Experimentally, NbN (hexagonal epsilon-NbN, P63/mmc) has a Poisson's ratio of 0.272 (ceramic, 300 K, ultrasonic interferometry), a longitudinal speed of sound of 8.77 km/s (ceramic, 300 K, ultrasonic interferometry) and a transverse speed of sound of 4.91 km/s (ceramic, 300 K, ultrasonic interferometry). We ran r2SCAN on delta′-NbN (P63/mmc) and found that its C13 is 164.4 GPa, its C33 is 666.2 GPa, its C44 is 210.9 GPa, its Poisson's ratio (Hill) is 0.238, its longitudinal wave speed c_L in a polycrystal is 8.611 km s⁻¹ and its shear sound speed (polycrystalline) is 5.049 km s⁻¹. When MoSeTe (P63mc) is calculated with rev-vdW-DF2, the C13 is 12.94 GPa, the C33 is 52.29 GPa, the C44 is 19.31 GPa and the Poisson's ratio (Hill) is 0.205. When ordered Nb0.5Ta0.5C (P4/mmm) is calculated with PW91, the C13 is 106.7 GPa, the C33 is 753.6 GPa and the C44 is 187.4 GPa. When W2SiC (P4/mmm) is calculated with PBE, the C13 is 120.3 GPa, the C33 is 486.7 GPa, the C44 is 36.69 GPa, the Poisson's ratio (Hill) is 0.358, the longitudinal wave speed c_L in a polycrystal is 5.199 km s⁻¹ and the shear sound speed (polycrystalline) is 2.442 km s⁻¹. We ran r2SCAN on VB2 (P6/mmm) (in the TaB2 lattice) and found that its C13 is 32.10 GPa, its C33 is 231.8 GPa, its C44 is 109.5 GPa, its Poisson's ratio (Hill) is 0.117, its longitudinal wave speed c_L in a polycrystal is 8.809 km s⁻¹ and its shear sound speed (polycrystalline) is 5.800 km s⁻¹. We ran PBEsol on Al2CS (P3m1) and found that its C13 is 31.41 GPa, its C44 is 39.31 GPa, its longitudinal wave speed c_L in a polycrystal is 8.117 km s⁻¹, its shear sound speed (polycrystalline) is 4.736 km s⁻¹ and its Debye temperature derived from elastic moduli is 629.2 K. We ran PBEsol on TaMoC2 (P4/mmm) and found that its C13 is 159.4 GPa, its C33 is 728.3 GPa, its C44 is 155.7 GPa, its Poisson's ratio (Hill) is 0.260, its longitudinal wave speed c_L in a polycrystal is 7.232 km s⁻¹ and its shear sound speed (polycrystalline) is 4.119 km s⁻¹. When Al3PAs2 (P3m1) is calculated with revPBE+D3(BJ), the C13 is 41.98 GPa, the C33 is 161.9 GPa, the C44 is 39.54 GPa, the Poisson's ratio (Hill) is 0.267, the theoretical Vickers hardness (H_v, empirical model) is 6.811 GPa and the longitudinal wave speed c_L in a polycrystal is 6.466 km s⁻¹. We ran PBEsol on ordered Hf0.5Ti0.5N (P4/mmm) and found that its C13 is 118.7 GPa, its C33 is 630.8 GPa, its C44 is 141.0 GPa, its Poisson's ratio (Hill) is 0.240, its longitudinal wave speed c_L in a polycrystal is 7.216 km s⁻¹ and its shear sound speed (polycrystalline) is 4.221 km s⁻¹. When Ag2AlGaSe4 (I-4) is calculated with PBEsol+D3(BJ), the C13 is 59.24 GPa, the C33 is 74.99 GPa and the C44 is 9.15 GPa. We ran revPBE on YIn2N3 (P-3m1) and found that its C13 is 70.10 GPa, its C33 is 279.6 GPa, its C44 is 69.02 GPa, its Poisson's ratio (Hill) is 0.262, its longitudinal wave speed c_L in a polycrystal is 5.948 km s⁻¹ and its shear sound speed (polycrystalline) is 3.379 km s⁻¹. When Zr2PdNi (P4/mmm) is calculated with PBEsol, the C13 is 152.2 GPa, the C33 is 165.1 GPa, the C44 is 22.49 GPa and the Poisson's ratio (Hill) is 0.457. We ran PBEsol on SnSi5C6 (P3m1) and found that its C13 is 61.42 GPa, its C33 is 498.7 GPa and its C44 is 131.4 GPa. When ordered BeS0.8Se0.2 (I-4m2) is calculated with PBEsol, the C13 is 62.77 GPa, the C33 is 152.6 GPa, the C44 is 78.87 GPa, the Poisson's ratio (Hill) is 0.223, the longitudinal wave speed c_L in a polycrystal is 7.889 km s⁻¹ and the shear sound speed (polycrystalline) is 4.710 km s⁻¹. When WMoS2Se2 (P-6m2) is calculated with LDA, the C13 is 12.37 GPa, the C33 is 54.60 GPa, the C44 is 21.18 GPa and the Poisson's ratio (Hill) is 0.197. Experimentally, Pd (Fm-3m) has a Poisson's ratio of 0.39 (296 K, annealed) and a transverse speed of sound of 1932 m/s (polycrystal, 293 K). Experimentally, Pd (fcc, Fm-3m) has a longitudinal speed of sound of 4540 m/s, or 4.54 km/s (293 K). We ran PBEsol on dhcp Pd (P63/mmc) and found that its C13 is 153.3 GPa, its C33 is 304.1 GPa, its C44 is 42.04 GPa, its Poisson's ratio (Hill) is 0.396, its longitudinal wave speed c_L in a polycrystal is 4.671 km s⁻¹ and its shear sound speed (polycrystalline) is 1.940 km s⁻¹. We ran GFN1-xTB (tight binding) on W2Mo2Se7Te (P3m1) and found that its C13 is 13.67 GPa, its C33 is 93.01 GPa, its C44 is 13.38 GPa and its Poisson's ratio (Hill) is 0.238. When TaP (P-6m2) is calculated with PBE, the C13 is 157.3 GPa, the C33 is 420.0 GPa and the C44 is 198.3 GPa. When Mg4Se3Te (P3m1) is calculated with PBEsol, the C13 is 32.78 GPa, the C33 is 63.33 GPa, the C44 is 12.16 GPa, the Poisson's ratio (Hill) is 0.362, the longitudinal wave speed c_L in a polycrystal is 4.243 km s⁻¹ and the shear sound speed (polycrystalline) is 1.971 km s⁻¹. When BiAsSe2Te (R3m) is calculated with PBE+D3(BJ), the C13 is 27.75 GPa, the C33 is 51.12 GPa, the C44 is 35.52 GPa and the Poisson's ratio (Hill) is 0.238. When PtPb2 (P-3m1) is calculated with LDA, the C13 is 56.48 GPa, the C33 is 91.18 GPa, the C44 is 25.16 GPa, the Poisson's ratio (Hill) is 0.386, the longitudinal wave speed c_L in a polycrystal is 2.465 km s⁻¹ and the shear sound speed (polycrystalline) is 1.061 km s⁻¹. We ran PBEsol on VMoC2 (P4/mmm) (in the VNbC2 lattice) and found that its C13 is 125.8 GPa, its C33 is 588.4 GPa, its C44 is 152.3 GPa, its Poisson's ratio (Hill) is 0.231, its longitudinal wave speed c_L in a polycrystal is 8.547 km s⁻¹ and its shear sound speed (polycrystalline) is 5.058 km s⁻¹. We ran PBE on ordered Ta0.5Nb0.5P (P-6m2) and found that its C13 is 146.3 GPa, its C33 is 408.9 GPa and its C44 is 190.8 GPa. We ran PBEsol on TiNiSi2 (P4/mmm) and found that its C13 is 118.2 GPa, its C33 is 282.6 GPa, its C44 is 52.60 GPa and its Poisson's ratio (Hill) is 0.363.